Simulation summary

Within SCAN, trigonal AlSc2N3 (#164) is found to have a volume per atom of 10 Å^3/atom.

Within rev-vdW-DF2, rhombohedral Lu2C3N6 (#167) is found to have a volume per atom of 15 Å^3/atom. Experimentally, Lu2C3N6 (R-3c) has a volume of 15.13 Å³/atom (293 K, diffraction).

trigonal TiHfWO6 (#149) was studied in DFT (LDA), where its volume per atom equals 11 Å^3/atom.

wurtzite cadmium(II) sulfide (#186) (+0.5% biaxial strain in the (11-20) plane) was studied in DFT-PBEsol, where its volume per atom equals 25 Å^3/atom. Experimentally, unstrained CdS (P63mc) has a volume of 25.12 Å³/atom (diffraction).

Within MACE-MPA-0 (machine-learned potential), hexagonal Al3CuCa3Si2 (#189) is found to have a volume per atom of 20 Å^3/atom.

Within DFT-PBEsol, Mg3CdTe2S2 (Cmm2) is found to have a volume per atom of 28 Å^3/atom.

orthorhombic Ru2CaSrP2 (#74) was studied in optB88-vdW, where its volume per atom equals 23 Å^3/atom.

tetragonal SnGeSi6 (#111) was studied in DFT-r2SCAN, where its volume per atom equals 22 Å^3/atom.

cubic IrRuMoMg (#216) was studied in DFT-r2SCAN, where its volume per atom equals 15 Å^3/atom.

Within DFT-r2SCAN, orthorhombic ZnBeSeTe (#25) (+1.2% uniaxial strain along [001]) is found to have a volume per atom of 23 Å^3/atom.

Within EAM (force field), tetragonal Cu5Ag (#123) is found to have a volume per atom of 13 Å^3/atom.

cubic Zn3CdSe4 (#215) was studied in DFT-r2SCAN, where its volume per atom equals 24 Å^3/atom.

trigonal Mo3WSSe7 (#156) (at 1.5 GPa) was studied in GFN1-xTB (tight binding) (remark: doubtful: it relaxed to a cell whose proportions differ from the given one's by over 8%), where its volume per atom equals 19 Å^3/atom.

Within BEEF-vdW, VTiCN (P4/nmm) is found to have a volume per atom of 9 Å^3/atom.

Zr4W (P-1) was studied in DFT-r2SCAN, where its volume per atom equals 22 Å^3/atom.

orthorhombic Ir2SrBaGe6 (#38) was studied in DFT-PBEsol, where its volume per atom equals 20 Å^3/atom.